MgCa₄O₅ (I4/m, #87) | r²SCAN (remark: without LO-TO splitting) | top zone-centre optical mode 458 cm⁻¹
GaAs, +1.5% shear deformation between [110] and [001] | Tersoff (force field) (remark: without LO-TO splitting) | top zone-centre optical mode 350 cm⁻¹ [measured: unstrained GaAs (F-43m): highest zone-centre phonon = 268.2 cm⁻¹ (far-infrared ellipsometry)]
Cs₂SnCd₂Te₄ (C2/m, #12) | GGA-PBEsol | lowest ω_opt(Γ) (< 0 if imaginary) 35.34 cm⁻¹ | mean high-frequency relative permittivity 8.287 | direction-averaged n(0) 2.879
zircon-type LuVO₄, +2% strain applied along the [110] axis | r²SCAN (remark: without LO-TO splitting) | top zone-centre optical mode 919 cm⁻¹ [measured: unstrained LuVO4 (I41/amd): highest zone-centre phonon = 900 cm⁻¹ (single crystal, polarized micro-Raman spectroscopy)]
ScY₂Ga₂N₅ (R3m, #160) | r²SCAN | V/N 15 Å³/atom
Na₄Mg₂Zn₂SbAs₃ (Fmm2, #42) | r²SCAN | V/N 23 Å³/atom
Sr4ZnCdBi4 (Cm), +1.2% biaxial strain in the (001) plane | r2SCAN+rVV10 | calculated E_gap 0.3 eV
Mg₂Ge₂PBi₃ (C2, #5), +6.75% shear deformation between [001] and [010] | r²SCAN (remark: without LO-TO splitting) | top zone-centre optical mode 348 cm⁻¹
In₄NP₂Sb (P3m1, #156) | r²SCAN | enthalpy of formation -0.1 eV atom⁻¹
CdCN2 (R-3m) | RPA@r2SCAN | enthalpy of formation 0.1 eV atom⁻¹
BaNi₂P₂ (I4/mmm, #139), +1.2% (001) biaxial strain | GGA-PBEsol | relative change in the (001) interplanar spacing -1.433 %
FePtF₆ (R3̄, #148) | r2SCAN+rVV10 | net spin moment 0.5 Bohr magnetons per atom
ZnGa₆SiN₈ (P4̄2m, #111) | GGA-PBEsol | enthalpy of formation -0.6 eV atom⁻¹
TaMn₄Ru (F4̄3m, #216), +1% (111) biaxial strain | HISS (remark: doubtful: the cell isn't fully relaxed) | V/N 12 Å³/atom
MgAgGaTe₃ (Cm, #8) | HSE06 (remark: without LO-TO splitting) | top zone-centre optical mode 262 cm⁻¹
Y₂RuNi₃ (R3̄m, #166) | revTPSS | V/N 15 Å³/atom
LiNaGa2S4 (I-4) | TM | electron band mass 0.33 mₑ
chalcopyrite CdGeP₂ (I4̄2d, #122) | HISS | calculated E_gap 2.3 eV [measured: band gap = 1.72 eV (chalcopyrite)]
monoclinic Ba₂BiTaO₆, +1% strain applied along the [001] axis | r²SCAN (remark: without LO-TO splitting) | top zone-centre optical mode 770 cm⁻¹
NaAg3SiSe4 (P-43m) | r²SCAN (remark: without LO-TO splitting) | top zone-centre optical mode 372 cm⁻¹
Z phase (NbCrN), +2% strain applied along the [001] axis | r2SCAN+SOC | density of states within about 0.2 eV of the Fermi energy 0.356 states/eV per atom | E(ε) − E(0) 5.901 meV/atom | tension-positive uniaxial stress 8.160 GPa
La6Cu3Ni (Amm2), +0.5% uniaxial strain along [010] | PET-OMAD-S (machine-learned potential) | V/N 24 Å³/atom
TiNb₂TaC₄ (Pmm2, #25) | HSE06 | enthalpy of formation -0.8 eV atom⁻¹
Sc₂GeTe (R3m, #160) | MS0 | density of states within about 0.2 eV of the Fermi energy 0.206 states/eV per atom | average vF 4.285 10⁵ m/s
TaZnPtNi (I-4m2) | PET-OMat-S (machine-learned potential) (remark: without LO-TO splitting) | top zone-centre optical mode 211 cm⁻¹
RbTlIn₂Cl₄ (P2/m, #10) | PET-OMAD-S (machine-learned potential) (remark: without LO-TO splitting) | top zone-centre optical mode 146 cm⁻¹
Ge₅C (P3m1, #156) | vdW-DF2 | V/N 22 Å³/atom
chalcopyrite MgSiP₂, -1.5% strain applied along the [001] axis | GLLB-SC | calculated E_gap 2.3 eV [measured: unstrained MgSiP2 (I-42d): band gap = 2.2 eV]
Zr₃W (Immm, #71) | EAM (force field) | V/N 21 Å³/atom
RbBaSrTlI₆ (R3, #146) | GGA-PBEsol | single-crystal elastic constant C44 4.51 GPa | ω_max(Γ) of the simulation cell 118.2 cm⁻¹ | alloy formation enthalpy from the R3 parent compounds RbBa₂TlI₆ and RbSr₂TlI₆ 1.455 meV/atom | Hill-averaged Poisson ratio 0.392 | polycrystalline P-wave velocity 2.061 km/s | S-wave velocity of the polycrystalline material 0.869 km/s
ScRh₂Pt (P4/mmm, #123) | GGA-PBEsol | density of states within about 0.2 eV of the Fermi energy 0.829 states/eV per atom | average vF 4.483 10⁵ m/s | Hill-averaged shear modulus GH 114.1 GPa | Young's modulus E in the Hill approximation 291.7 GPa | single-crystal elastic constant C11 328.2 GPa | single-crystal elastic constant C12 158.1 GPa
VPdGa (P6̄2m, #189) | GGA-PBEsol (remark: without LO-TO splitting) | top zone-centre optical mode 242 cm⁻¹